DFT results

HSE06 gives GePTe2Y4 (space group No. 65) a volume of 26.5 Å3/atom. WC predicts that AuPt3 (space group No. 221) (remark: doubtful) has a DOS within ~0.4 eV of EF of 1.169 states/eV per atom. r2SCAN predicts that FeHf6Se2 (space group No. 189) has a DOS within ~0.4 eV of EF of 0.609 states/eV per atom. PET-OMat-S (machine-learned potential) gives AgFeY2 (space group No. 123) a bulk modulus K of 71 GPa. HSE06 gives rutile-type O2W a computed energy gap of 0.00 eV. PBEsol gives body-centered tetragonal In a DOS within ~0.4 eV of EF of 0.461 states/eV per atom, a C11 of 42.37 GPa, a C12 of 47.63 GPa, a C13 of 43.04 GPa, a C33 of 44.11 GPa and a C44 of 8.61 GPa. When it is measured, the C11 is 45.35 GPa (tetragonal, single crystal, 300 K, adiabatic), the C12 is 40.06 GPa (tetragonal, single crystal, 300 K, adiabatic), the C13 is 41.51 GPa (tetragonal, single crystal, 300 K, adiabatic), the C33 is 45.1 GPa (tetragonal, single crystal) and the C44 is 6.55 GPa (single crystal, 293 K). r2SCAN gives Ca3Zn (space group P4/mmm) a formation energy per atom of -0.12 eV atom⁻¹. TM predicts that Ge2Nb2Ta (space group No. 127) has a DOS within ~0.4 eV of EF of 0.546 states/eV per atom. PBEsol gives CoNi3S4 (space group No. 215) a bulk modulus K of 61 GPa. r2SCAN gives ordered LaAuAl0.5In0.5Ga2 (space group No. 25) (1:1 superlattice) a DOS within ~0.4 eV of EF of 0.278 states/eV per atom. OFR2 predicts that inverse Heusler CoFe2Ge has a magnetic moment per atom of 1.29 Bohr magnetons per atom. When it is measured, the saturation moment per atom is 1.35 μB (polycrystal, 5 K, SQUID magnetometry at 5 T). PBEsol predicts that Rh2AlIn (space group R-3m) (2 + 2 superlattice) has a formation energy per atom of -0.70 eV atom⁻¹. LDA predicts that CuAu-ordered CuInSe2 has a computed energy gap of 0.00 eV. When CuInSe2 (chalcopyrite, I-42d) is measured, the band gap is 1.02 eV. PET-OMat-S (machine-learned potential) predicts that Fe3Hf4Ir (space group No. 123) has a formation energy per atom of -0.49 eV atom⁻¹. r2SCAN gives CGe3Si (space group No. 44) a cell length a of 3.656 Å, a lattice constant b of 18.61 Å, a cell parameter along the c axis of 5.132 Å, a density of 4.907 g/cm3, a ⟨dNN⟩ of 2.139 Å and a mean interatomic distance between silicon and its 4 nearest neighbouring atoms of 2.332 Å. r2SCAN predicts that AuInGeSe2S2 (space group C2) (3 + 3 superlattice) (remark: doubtful: it includes the strain energy of another functional's geometry) has a formation energy per atom of -0.38 eV atom⁻¹. r2SCAN gives A15 GeMo3 a volume of 15.0 Å3/atom. r²SCAN+rVV10 gives ordered PbSe0.5S0.5 (space group No. 123) (1:1 superlattice) a volume of 27.6 Å3/atom. SG4 gives ZrNbGa (space group P4/nmm) a volume of 18.4 Å3/atom. HSE06 gives TiAlB4 (space group P6/mmm) (1 + 1 superlattice) a computed energy gap of 0.00 eV. HSE06 predicts that CdZn5Se3S3 (space group R3) (2 + 2 superlattice) has a computed energy gap of 2.39 eV. PBEsol gives Ir3Rh3Sn2 (space group No. 166) (1:1 superlattice) a volume of 15.1 Å3/atom. HSE06 gives rock-salt CaO (space group Fm-3m) a formation energy per atom of -3.03 eV atom⁻¹. In the lab, CaO (Fm-3m) shows a formation enthalpy of -635.09 kJ/mol (lime, 298 K, calorimetry). PBEsol predicts that GaKOS (space group No. 25) has a formation energy per atom of -1.25 eV atom⁻¹. HSE06 gives AgInTe2 (space group No. 31) a volume of 34.5 Å3/atom. In the lab, AgInTe2 (I-42d) shows a volume of 33.02 Å³/atom (diffraction). PBEsol predicts that GaSb has a volume of 28.5 Å3/atom. r2SCAN predicts that ordered Ta0.5Nb0.5VCr (space group No. 44) (1:1 superlattice) has a mean interatomic distance between vanadium and its 6 nearest neighbouring atoms of 2.488 Å. OFR2 predicts that Ir2PdPt2V (space group No. 12) (1:1 superlattice) has a computed energy gap of 0.00 eV. r2SCAN predicts that NbWB4 (space group R3m) (1 + 1 superlattice) has a density of 9.341 g/cm3, a ⟨dNN⟩ of 1.946 Å, a cell length a of 3.032 Å, a cell parameter along the c axis of 21.44 Å, a mean interatomic distance between tungsten and its 10 nearest neighbouring atoms of 2.353 Å and a mean interatomic distance between niobium and its 10 nearest neighbouring atoms of 2.407 Å. MS0 gives CuMoTi (space group No. 129) (remark: doubtful: it includes the strain energy of another functional's geometry) a formation energy per atom of -0.19 eV atom⁻¹. r2SCAN predicts that GdErB3C2 (space group Amm2) (1 + 1 superlattice) has a magnetic moment per atom of 1.46 Bohr magnetons per atom. PET-OMAD-S (machine-learned potential) gives β-Sn a volume of 26.8 Å3/atom. Experiment gives it a volume of 27.06 Å³/atom (298 K, diffraction).